r2SCAN meta-GGA run on α-GeTe, P = 1.5 GPa (remark: doubtful) finished: mean lattice thermal conductivity at 300 K = 4.081 W/(m K), lattice thermal conductivity across the c axis at 300 K = 4.665 W/(m K), mean lattice thermal conductivity at 300 K with a single isotope of each element = 4.205 W/(m K); vs experimental value: GeTe (R3m) at ambient pressure: thermal conductivity = 5.9 W/(m K); GeTe (rhombohedral, R3m): thermal conductivity = 8 W/(m K) (300 K, total, p-type with high carrier concentration)
PET-OMat-S+D3(BJ) (machine-learned potential) run on Sr6ZrO8 (Fm-3m, no. 225), P = 4 GPa finished: mean lattice thermal conductivity at 300 K = 7.014 W/(m K), mean lattice thermal conductivity at 300 K with a single isotope of each element = 7.040 W/(m K)
PET-OMat-S (machine-learned potential) run on GeSiO4 (Cmmm), at 3 GPa finished: mean lattice thermal conductivity at 300 K = 45.27 W/(m K), mean lattice thermal conductivity at 300 K with a single isotope of each element = 47.24 W/(m K)
PET-MAD-S 1.6 (machine-learned potential) run on MgSe (R3m, no. 160) finished: mean lattice thermal conductivity at 300 K = 19.31 W/(m K), lattice thermal conductivity across the c axis at 300 K = 19.88 W/(m K), lattice thermal conductivity along the c axis at 300 K = 18.18 W/(m K), mean lattice thermal conductivity at 300 K with a single isotope of each element = 21.23 W/(m K)
PET-OMAD-S (machine-learned potential) run on Al5PSb4 (I-4, no. 82), ε_biax = +2.4% in the (001) plane finished: mean lattice thermal conductivity at 300 K = 20.65 W/(m K), lattice thermal conductivity across the c axis at 300 K = 21.57 W/(m K), lattice thermal conductivity along the c axis at 300 K = 18.83 W/(m K), mean lattice thermal conductivity at 300 K with a single isotope of each element = 20.94 W/(m K)
PET-OMAD-S (machine-learned potential) run on B2NP (I-42d, no. 122), uniaxial strain ε = +2% along [100] finished: mean lattice thermal conductivity at 300 K = 180.9 W/(m K), lattice thermal conductivity across the c axis at 300 K = 192.5 W/(m K), lattice thermal conductivity along the c axis at 300 K = 157.8 W/(m K), mean lattice thermal conductivity at 300 K with a single isotope of each element = 193.7 W/(m K)
PET-OMat-S (machine-learned potential) run on Mg3CdS4 (Cmmm) finished: mean lattice thermal conductivity at 300 K = 3.746 W/(m K), mean lattice thermal conductivity at 300 K with a single isotope of each element = 3.783 W/(m K)
DFT (PBEsol) run on Cu2HgSnTe4 (I-42m, no. 121) (remark: doubtful) finished: mean lattice thermal conductivity at 300 K = 2.992 W/(m K), lattice thermal conductivity across the c axis at 300 K = 3.216 W/(m K); vs experimental value: thermal conductivity = 1.1 W/(m K) (295 K, less the electrons' part, lattice part)
r2SCAN meta-GGA run on w-BN (P6_3mc, no. 186) finished: mean lattice thermal conductivity at 300 K = 651.8 W/(m K), lattice thermal conductivity across the c axis at 300 K = 665.5 W/(m K), lattice thermal conductivity along the c axis at 300 K = 624.4 W/(m K), mean lattice thermal conductivity at 300 K with a single isotope of each element = 1281 W/(m K); vs experimental value: BN (cubic, F-43m): thermal conductivity = 6 W/(cm K) (polycrystal); BN (hexagonal, P63/mmc): thermal conductivity = 585 W/(m K) (in the basal plane, bulk, boron-10 isotopically enriched), thermal conductivity = 1.7 W/(m K) (polycrystal, along c, 298 K, pyrolytic BN, textured)
PET-OMAD-S (machine-learned potential) run on fluorite CaF2, uniaxial strain ε = -0.75% along [111] finished: mean lattice thermal conductivity at 300 K = 9.369 W/(m K), lattice thermal conductivity across the c axis at 300 K = 8.865 W/(m K), lattice thermal conductivity along the c axis at 300 K = 10.38 W/(m K), mean lattice thermal conductivity at 300 K with a single isotope of each element = 9.415 W/(m K); vs experimental value: unstrained CaF2 (Fm-3m): thermal conductivity = 9.7 W/(m K) (295 K, two-strip method), thermal conductivity = 10 W/(m K) (295 K); unstrained CaF2 (fluorite, Fm-3m): thermal conductivity = 10 W/(m K) (273 K)
DFT (PBEsol) run on BiCuSeO (P4/nmm, no. 129), P = 6 GPa (remark: doubtful) finished: mean lattice thermal conductivity at 300 K = 3.061 W/(m K), lattice thermal conductivity across the c axis at 300 K = 3.682 W/(m K), lattice thermal conductivity along the c axis at 300 K = 1.820 W/(m K), mean lattice thermal conductivity at 300 K with a single isotope of each element = 3.068 W/(m K); vs experimental value: BiCuSeO (P4/nmm): thermal conductivity = 0.52 W/(m K) (298 K, lattice part, undoped); BiCuSeO (P4/nmm) at ambient pressure: thermal conductivity = 1.3 W/(m K) (polycrystal, 97.5% dense, 295 K, less the electrons' part, laser flash with Debye-model heat capacity)
PET-OMat-S (machine-learned potential) run on BeTe (P4_2/mnm, no. 136) finished: mean lattice thermal conductivity at 300 K = 24.01 W/(m K), lattice thermal conductivity across the c axis at 300 K = 18.69 W/(m K), lattice thermal conductivity along the c axis at 300 K = 34.64 W/(m K), mean lattice thermal conductivity at 300 K with a single isotope of each element = 28.58 W/(m K)